DFT results

Task: estimate the r2SCAN+rVV10 result for H6Na8O8 in P-1, triclinic.
Answer: volume 10.6 Å³ per atom

Q: What does hybrid DFT (HSE06) give for TiSn2O6 in Cmm2?
A: The volume is 11.5 Å³ per atom.

Q: What does r2SCAN+rVV10 give for GdHg24Mg7SbTe31 in R3m, rhombohedral?
A: The volume is 34.2 Å³ per atom.

Task: estimate the DFT (r2SCAN) result for As16Ge8NaTlZn6 in P1, triclinic.
Answer: volume 23.5 Å³ per atom

Experiment gives CTi (Fm-3m) a volume of 10.13 Å³/atom (diffraction).
Task: estimate the DFT (r2SCAN) result for rock salt CTi in Fm-3m, cubic.
Answer: volume 10.1 Å³ per atom

Q: What does hybrid DFT (HSE06) give for As4BeSi2Zn in Pc, monoclinic?
A: The volume is 20.2 Å³ per atom.

Q: What does DFT (r2SCAN) give for Al4Nb10Zn in P2/m, monoclinic?
A: The volume is 17.0 Å³ per atom.

Task: estimate the r2SCAN+U result for Ni6O7Pb in P4/nmm, tetragonal.
Answer: volume 10.8 Å³ per atom